Benchmark for Na2Mo3Te3O16 (C2)

### Volume
| source | value | notes |
|---|---|---|
| HSE06+D3 | 13.48 Å³/atom | calculated |
| r2SCAN meta-GGA | 14.07 Å³/atom | calculated |
| r2SCANh | 14.02 Å³/atom | calculated |
| r2SCAN+rVV10 | 13.61 Å³/atom | calculated |
| lab | 13.95 Å³/atom | 153 K, diffraction |
| lab | 14.07 Å³/atom | 293 K, diffraction |

### Band gap
| source | value | notes |
|---|---|---|
| GW (G₀W₀@r2SCAN) | 4.44 eV | calculated |
| G₀W₀@r2SCAN | 4.23 eV | calculated |
| HSE06 hybrid DFT | 3.72 eV | calculated |
| r2SCAN+rVV10 | 2.67 eV | calculated |
| r2SCAN meta-GGA | 2.80 eV | calculated |
| HSE06+D3 | 3.68 eV | calculated |
| r2SCANh | 3.62 eV | calculated |
| lab | 2.95 eV | - |